Task: estimate the SCAN result for TiZr3O8 in P-43m, cubic.
Answer: calculated energy band gap 3.9 eV

Task: estimate the HSE06 result for Na2Cu2SeTe in P-6m2.
Answer: calculated energy band gap 0.7 eV

Task: estimate the HISS+SOC result for Ag2Cd2In2TeSe5 in P1 (on the lattice of Ag2Zn2In2TeSe5) (remark: doubtful: this method may have relaxed the cell to another structure than the given one).
Answer: calculated energy band gap 1.2 eV

Q: What does r2SCAN0 give for Si2CGe in I-42d, tetragonal (-1.5% biaxial strain in the (001) plane)?
A: The calculated energy band gap is 2.1 eV.

Task: estimate the optB86b-vdW result for ZnAu2AgBa in I-4m2, tetragonal.
Answer: calculated energy band gap 0.0 eV

Q: What does GLLB-SC give for HgNa2O2 in I4/mmm, tetragonal (-1.5% uniaxial strain along [100], other dimensions held)?
A: The calculated energy band gap is 4.0 eV.

Task: estimate the HISS result for BiInSbTe in P-1, triclinic.
Answer: calculated energy band gap 0.0 eV

Task: estimate the DD-RSH-CAM result for Ruddlesden-Popper Ba2ZrO4 in I4/mmm.
Answer: calculated energy band gap 5.8 eV

Q: What does HSE06 give for ZnLaGe in Imma, orthorhombic?
A: The calculated energy band gap is 0.0 eV.

Task: estimate the HISS result for Ga2SeTe2 in Imm2.
Answer: calculated energy band gap 2.3 eV
Experiment gives Ga2SeTe2 (defect zincblende with ordered vacancy planes, F-43m) a band gap of 1.22 eV (optical transmission and reflectance).

Q: What does rSCAN give for Be2LiKP2 in P-3m1, trigonal?
A: The calculated energy band gap is 1.7 eV.

Task: estimate the LDA result for Al2PtTi in Fm-3m, cubic.
Answer: calculated energy band gap 0.0 eV

Task: estimate the DD-RSH-CAM result for ZnCN2 in C2/m, monoclinic.
Answer: calculated energy band gap 4.4 eV
In experiments on ZnCN2 (I-42d), the band gap is 4.32 eV (indirect gap).

Q: What does r2SCAN give for MnAuSb in P4/nmm, tetragonal (remark: not the ground state)?
A: The calculated energy band gap is 0.0 eV.

Q: What does PBEsol give for CoGe2 in I4/mcm, tetragonal?
A: The calculated energy band gap is 0.0 eV.
When CoGe2 (phase not stated) is measured, the band gap is 0 eV (metallic, no gap).

Q: What does SCAN+rVV10 give for Ca2GeTe2F2 in P-4m2, tetragonal?
A: The calculated energy band gap is 1.0 eV.

Task: estimate the MS0 result for Ga4PAs2Sb in R3m.
Answer: calculated energy band gap 0.0 eV

Q: What does r2SCAN give for VCu3Se3Te in R3m, rhombohedral (on the lattice of Cu3NbSe3Te)?
A: The calculated energy band gap is 0.8 eV.

Q: What does HSE06 give for CsTl2NbSe4 in I-42m?
A: The calculated energy band gap is 2.9 eV.

Task: estimate the PBEsol+D3(BJ) result for ZnMgO2 in P-6m2, hexagonal (at 2 GPa).
Answer: calculated energy band gap 1.3 eV
Experimentally, ZnMgO2 (alloy, P63mc) has a band gap of 4.5 eV (film).

Q: What does PBEsol give for BiSrBaAsO6 in R3, rhombohedral?
A: The calculated energy band gap is 1.7 eV.

Q: What does TASK give for Zn4Pb2S5Se in R3m, rhombohedral?
A: The calculated energy band gap is 1.5 eV.

Task: estimate the WC result for Ru4NbSc in F-43m, cubic.
Answer: calculated energy band gap 0.0 eV

Task: estimate the vdW-DF3-opt2 result for Rh5Ti in Cmmm, orthorhombic (at 10 GPa).
Answer: calculated energy band gap 0.0 eV